| crystal | symmetry | system | theory | remark | result | lab value |
|---|---|---|---|---|---|---|
| TiTaRu2 | P4/mmm | - | DFT (PBE) | - | density of electronic states g(E) within roughly 0.2 eV on either side of the Fermi level 0.826 states/eV per atom; ⟨v_F⟩ 2.967 10⁵ m/s | - |
| BaCu2PAs | I4mm | (100) surface, 4.1 Å film | WC | doubtful | density of electronic states g(E) within roughly 0.2 eV on either side of the Fermi level 0.347 states/eV per atom | - |
| AlAg(001) | #141 | 8.4 Å film | r2SCAN meta-GGA | doubtful | density of electronic states g(E) within roughly 0.2 eV on either side of the Fermi level 0.413 states/eV per atom | - |
| orthorhombic cobalt ditelluride | #58 | - | DFT (PBEsol) | - | density of electronic states g(E) within roughly 0.2 eV on either side of the Fermi level 0.824 states/eV per atom; spin polarisation of the electronic states near the Fermi level -6.55 %; maximum site-projected spin moment 0.313 μ_B | - |
| CaHfPt2 | Amm2 | (010) surface, 5.1 Å film | DFT (PBEsol) | - | density of electronic states g(E) within roughly 0.2 eV on either side of the Fermi level 0.568 states/eV per atom | - |
| ZnCuSrGe2(100) | #119 | 6.3 Å film | DFT (PBEsol) | doubtful | density of electronic states g(E) within roughly 0.2 eV on either side of the Fermi level 0.460 states/eV per atom | - |
| NbTaC2 | #123 | - | DFT (PBEsol) | - | density of electronic states g(E) within roughly 0.2 eV on either side of the Fermi level 0.335 states/eV per atom; ⟨v_F⟩ 8.674 10⁵ m/s; modulus of rigidity (Hill average) 242.7 GPa; polycrystalline Young's modulus (Hill) 586.1 GPa; elastic constant C11 638.2 GPa; elastic constant C12 249.8 GPa | - |
| L21 SnMnNi2(110) | - | 4.3 Å film | DFT (PBE) | - | density of electronic states g(E) within roughly 0.2 eV on either side of the Fermi level 0.741 states/eV per atom; spin polarisation of the electronic states near the Fermi level -16.55 %; maximum site-projected spin moment 3.792 μ_B | - |
| LiZn3 | P63/mmc | (0001) surface, 8.6 Å film | r2SCAN meta-GGA | - | density of electronic states g(E) within roughly 0.2 eV on either side of the Fermi level 0.271 states/eV per atom | - |
| PdAg3(111) | #221 | 4.7 Å film | RPBE | doubtful | density of electronic states g(E) within roughly 0.2 eV on either side of the Fermi level 0.373 states/eV per atom | - |
| MnLaSi2 | #63 | - | DFT (PBE) | - | density of electronic states g(E) within roughly 0.2 eV on either side of the Fermi level 0.405 states/eV per atom; spin polarisation of the electronic states near the Fermi level -16.79 %; maximum site-projected spin moment 1.951 μ_B | ordered moment 2.07 μB (for Mn, 2 K, neutron powder diffraction) |
| AlB2-type NbB2 | P6/mmm | (10-11) surface, 16.6 Å film | DFT-LDA | - | density of electronic states g(E) within roughly 0.2 eV on either side of the Fermi level 0.282 states/eV per atom | - |
| GaInNSb(11-20) | #160 | 9.7 Å film | DFT (PBEsol) | - | density of electronic states g(E) within roughly 0.2 eV on either side of the Fermi level 0.124 states/eV per atom | - |
| LaSe (lanthanum monoselenide) | - | (001) thin film, about 9 Å thick, with Lu for the outermost La | WC | - | density of electronic states g(E) within roughly 0.2 eV on either side of the Fermi level 0.446 states/eV per atom | - |
| NbWS4 | Cm | sheet, 2 layers | DFT (PBE) | - | density of electronic states g(E) within roughly 0.2 eV on either side of the Fermi level 0.455 states/eV per atom | - |
| KCs(101) | #123 | 11.7 Å film | PBEsol+D3(BJ) | - | density of electronic states g(E) within roughly 0.2 eV on either side of the Fermi level 0.918 states/eV per atom | - |
| TaC (tantalum(IV) carbide) | #194 | (11-20) facet, 5.6 Å film | DFT (PBE) | - | density of electronic states g(E) within roughly 0.2 eV on either side of the Fermi level 0.414 states/eV per atom | - |
| r-Al2Ti(001) | - | 18.1 Å film | DFT (PBE) | - | density of electronic states g(E) within roughly 0.2 eV on either side of the Fermi level 0.436 states/eV per atom | - |
| orthorhombic Ni3Ta(001) | - | 13.5 Å film | r2SCAN meta-GGA | - | density of electronic states g(E) within roughly 0.2 eV on either side of the Fermi level 0.566 states/eV per atom | - |
| Hf2Zr3N5 | C2/m | (100) surface, 9.3 Å film | DFT (PBEsol) | - | density of electronic states g(E) within roughly 0.2 eV on either side of the Fermi level 0.311 states/eV per atom | - |
| InC | #194 | - | WC | - | density of electronic states g(E) within roughly 0.2 eV on either side of the Fermi level 0.445 states/eV per atom; ⟨v_F⟩ 6.122 10⁵ m/s | - |
| Ca2Au2Pb | P4/mbm | - | DFT-LDA | - | density of electronic states g(E) within roughly 0.2 eV on either side of the Fermi level 0.396 states/eV per atom | - |
| FeMoSi2 | P21 | - | DFT (PBEsol) | - | density of electronic states g(E) within roughly 0.2 eV on either side of the Fermi level 0.790 states/eV per atom; spin polarisation of the electronic states near the Fermi level 3.85 %; maximum site-projected spin moment 0.308 μ_B | - |
| hcp elemental manganese(0001) | #194 | 16.1 Å film | DFT-LDA | doubtful | density of electronic states g(E) within roughly 0.2 eV on either side of the Fermi level 1.103 states/eV per atom | - |